DFT results

Q: What does DFT-r2SCAN give for CuInSeS [Cc, no. 9]?
A: The volume is 22.8 Å³ per atom.

Q: What does r2SCAN+D3(BJ)-ATM+SOC give for a freestanding sheet of ordered Hf0.5Zr0.5SeTe [P2/m, no. 10] (2-layer) (remark: doubtful)?
A: The work function is 4.96 eV.

Task: estimate the DFT-r2SCAN result for ordered Hf1.5Zr2.5CN3 [Pm, no. 6].
Answer: volume 12.1 Å³ per atom

Q: What does DFT-r2SCAN give for the ordered SrSe0.5S0.5(110) surface [P4/mmm, no. 123] (15.5 Å thick layer)?
A: The electron affinity is 1.96 eV.

Task: estimate the MACE-MPA-0 (machine-learned potential) result for As substituting for Te (6-fold site) in InSbSTe2 [R3m] (1 in 14) (remark: doubtful: it includes the strain energy of another functional's geometry).
Answer: substitution energy 0.99 eV

Task: estimate the PBE+D3(BJ) result for a sheet of SnSSe [P63mc] (1 layer).
Answer: calculated band gap 0.94 eV
Experiment gives SnSSe (alloy, P-3m1) a band gap of 1.59 eV (nanostructure, diffuse reflectance).

Q: What does DFT-PBEsol give for the neutral point defect Vac_Zr in ordered Hf0.5Zr0.5Mo2 [F-43m, no. 216] (calculated in a cell of 24 atoms)?
A: The density of states within about 0.4 eV of the Fermi level is 0.789 states/eV per atom.

Q: What does PET-MAD-S 1.6 (machine-learned potential) give for the point defect Mg_Ti in TiTaMo2 [Fm-3m, no. 225] (1 in every 8 substituted)?
A: The substitution energy is 2.06 eV.